First-principles data

With r²SCAN, we obtain for SnInNa in #151 a volume of 28.3 Å³ per atom.
Calculations on Co₅Mg₃B₂ in #127 with a learned potential, on a structure that the potential relaxed and DFT didn't yield a volume by a learned potential, on a structure that it relaxed and DFT didn't of 11.25 Å³ per atom, a formation energy by a learned potential, on a structure that it relaxed and DFT didn't of -0.107 eV per atom and an energy above rivals by a learned potential, on a structure that it relaxed and DFT didn't of 42 meV per atom.
With r²SCAN, we obtain for Ir₂LaSi in #63 a volume of 19.0 Å³ per atom.
With the learned potential PET-OMATPES, at its own relaxed structure and not DFT's, we obtain for MnNi4Ga in C2/m a volume in a learned potential, at its own relaxed structure of 11.35 Å³ per atom, a formation energy in a learned potential, at its own relaxed structures of -0.228 eV per atom and an energy above rivals in a learned potential, at its own relaxed structures of 81 meV per atom.
Measurements on HgTe (zincblende, F-43m) find a density of 8.2 g/cm³. With r²SCAN+D4, we obtain for mercuric telluride (HgTe) in #62 a density of 8.14 g/cm³ and an energy above competing phases of 80 meV/atom.
Calculations on ScNaP₂Se₆ in #13 with r²SCAN yield a theoretical band gap of 1.52 eV.
Calculations on Gd2Co2Ru3Ga9 in I4/mmm with r²SCAN yield a volume of 15.7 Å³ per atom.
Measurements on ZnTe (P63mc) find a volume of 27.59 Å³/atom (diffraction). With PBE, we obtain for wurtzite ZnTe in P63mc a volume of 29.5 Å³ per atom.
Calculations on ReEu₂H₇ in #42 with r²SCAN yield a volume of 11.7 Å³ per atom.
With HSE06, we obtain for LiSbS₂ in #15 a theoretical band gap of 0.92 eV.
With HSE06, we obtain for YTl₂NaCl₆ in #148 a theoretical least direct gap of 5.16 eV.
Calculations on Co₂Ba₂O₅ in #14 with r²SCAN+U yield a largest atomic moment of 2.64 μB, a magnetisation of 0.00 T and a lead of parallel spins over the best other order of -201.8 meV per magnetic atom.
Calculations on GdLiSe₂ in #166 with r²SCAN yield a volume of 23.7 Å³ per atom.
Calculations on Ag₃Cs₃P₂ in #63 with HSE06 yield a theoretical least direct gap of 1.73 eV.
With PBE, we obtain for Cr₃Ni₃Cs₄S₈ in #35 a net magnetic moment of 0.00 μB per atom.
Calculations on rubidium orthoborate (Rb₃BO₃) in #176 with PBE yield a formation energy of -1.86 eV per atom.
With r²SCAN, we obtain for BaOsH8 in I-4m2 a formation energy of -0.38 eV per atom.
With PBE, we obtain for TaRe in Pm-3m a formation energy of -0.41 eV per atom.
Calculations on Zn3Al2Sb2Te3 in Imm2 with HSE06 yield a theoretical band gap of 2.16 eV.
Calculations on Re₄HfGd in #186 with r²SCAN yield a density of 16.67 g/cm³, an energy above competing phases of 42 meV/atom, a cohesive energy of 7.00 eV/atom and a states at Fermi level of 0.86 per eV per atom.
With PBE, we obtain for Al₂Si₄O₁₁ in #12 a theoretical band gap of 4.24 eV.
When CdBr2 (R-3m) is measured, the band gap is 4.47 eV. Calculations on CdCl2-type CdBr2 in R-3m with HSE06 yield a theoretical band gap of 4.03 eV.
With LAK, we obtain for SrLiP in #62 a formation energy of -1.09 eV per atom.
With r²SCAN, we obtain for Pa₂SrO₆ in #164 a formation energy of -3.84 eV per atom.
Calculations on Tc₂HfSb in #225 (temperature: 1200) with PET-MAD, by classical dynamics at 300 K yield a linear thermal expansion at 300 K in dynamics under a universal potential of 9.3 10⁻⁶/K.
Calculations on Co₄BaGe₄ in #87 (non-spin-polarized) with r²SCAN yield a volume of 16.1 Å³ per atom.
With r²SCAN+D3, we obtain for Hg₃Cl₂ in #139 a volume of 32.3 Å³ per atom.
With r²SCAN+rVV10, we obtain for TcSI in #119 a formation energy of -0.39 eV per atom.
Calculations on lithium manganese(III) oxide (LiMnO₂) in #88 with r²SCAN+U yield a net magnetic moment of 0.00 μB per atom.
Calculations on IrTaGe in #62 with PBE yield a volume of 15.8 Å³ per atom.
With RPBE against the same mixture, we obtain for Al₂PtLi in #225 (compare: mixture) an energy in RPBE above the mixture of its competing phases of -15 meV per atom.
Calculations on TiCs₂S₄ in #20 with HSE06 yield a theoretical band gap of 2.04 eV.